First-principles data

SrCaRu2O6 (I-42m) | PBE | magnetization M: 0.38 Bohr magnetons per atom
tetragonal Hf₃Nb₂S₁₀ (I4/mmm, tetragonal) | MACE-MPA-0 (machine-learned potential) | cell volume per atom: 19.6 A^3/atom
ZrMoCu6 (Pmm2) | PBE | calculated density: 8.582 g/cm3 | nearest-neighbor distance averaged over all atoms: 2.578 Å | a: 4.321 Å | lattice constant b: 5.752 Å | lattice parameter c: 4.425 Å | mean distance between the copper site and the 12 closest atoms: 2.695 Å
trigonal GeSi₂ (P3m1, trigonal) | LDA | cell volume per atom: 20.5 A^3/atom
TiSSe, sheet, on the lattice of SnSSe | MS2 (remark: doubtful) | VBM depth below vacuum: 6.06 eV
BaAl2SnO6 (R3), on the lattice of PbAl2SnO6 | PBEsol | calculated minimum direct band gap: 1.709 eV
TlGaSb2 (P-4m2) | SevenNet-l3i5 (machine-learned potential) | formation energy from the elements: -0.02 eV per atom
Sr2HfZrO6 (P4/m) | PBE+U | effective mass of electrons: 0.51 m0
Ca2TiVO6 (P4/mmm) | PBEsol | a: 3.796 Å | lattice parameter c: 7.614 Å | calculated density: 4.161 g/cm3 | nearest-neighbor distance averaged over all atoms: 2.048 Å
wurtzite cadmium(II) selenide, +3% strain along [0001], no Poisson relaxation | PBE | calculated bandgap energy: 0.41 eV [experiment: unstrained CdSe (α, P63mc): band gap 1.74 eV (298 K)]
rhombohedral K₂TeBr₃I₃ (R3m, rhombohedral) | PBEsol (remark: doubtful) | effective mass of electrons: 0.30 m0
ZnMn2O4 (Fddd) | PBE+U | maximum local spin moment: 3.850 Bohr magnetons
orthorhombic SrCa₂Pd₃O₆ (Cmmm, orthorhombic) | PBE | cell volume per atom: 13.5 A^3/atom
GeBiSbTe₄, 2D form | PBE | a: 4.330 Å | lattice constant b: 7.521 Å | nearest-neighbor distance averaged over all atoms: 2.971 Å | vertical distance between the top and bottom atoms: 11.01 Å
monoclinic GeSi₁₁ (Cm, monoclinic) | MACE-MPA-0 (machine-learned potential) | cell volume per atom: 20.8 A^3/atom
TiAgAl2 (P4/mmm) | PBE | θ_D from the mean sound velocity: 434.3 K
Au₂Se₂Te, 2D form | CHGNet 0.3.0 (machine-learned potential) (remark: without LO-TO splitting) | highest phonon wavenumber at q = 0 (without LO–TO splitting): 151 cm-1
hexagonal LuZn₃PAs₂ (P6̄m2, hexagonal), -1% [0001] uniaxial strain | LDA | cell volume per atom: 23.4 A^3/atom
TiCl4 (P2/c) | PET-MAD-S 1.6+D3(BJ) (machine-learned potential) | cell volume per atom: 24.8 A^3/atom [experiment: TiCl4 (P21/c): volume 29.62 Å³/atom (150 K, diffraction)]
ordered GaSe₀.₅S₀.₅, 2D form | PBEsol | lowest zone-centre optic mode frequency (negative when imaginary): 60.43 cm-1
orthorhombic YScAl₂N₄ (Pmm2, orthorhombic) | PBE | a: 3.079 Å | lattice constant b: 4.592 Å | lattice parameter c: 6.189 Å | calculated density: 4.627 g/cm3 | nearest-neighbor distance averaged over all atoms: 2.112 Å | shortest Al–neighbor distance in the first coordination shell: 2.032 Å
orthorhombic ScTaNb₂Mn₂ (Imm2, orthorhombic), -3% equibiaxial strain in (001), other strain components zero | PBEsol | density of states within about 0.2 eV of the Fermi energy: 0.689 states/eV per atom | strain energy per atom: 39.22 meV/atom | average in-plane stress (tensile positive): -13.65 GPa
cubic ordered Al₀.₂₅In₀.₇₅P (P4̄3m, cubic), +2% [110] uniaxial strain | PET-OMat-S (machine-learned potential) | strain energy per atom: 2.704 meV/atom | σ_uniaxial (tensile > 0): 1.756 GPa
hexagonal WReSe₄ (P6̄m2, hexagonal) | LDA (remark: doubtful: it includes the strain energy of another functional's geometry) | formation energy from the elements: -0.35 eV per atom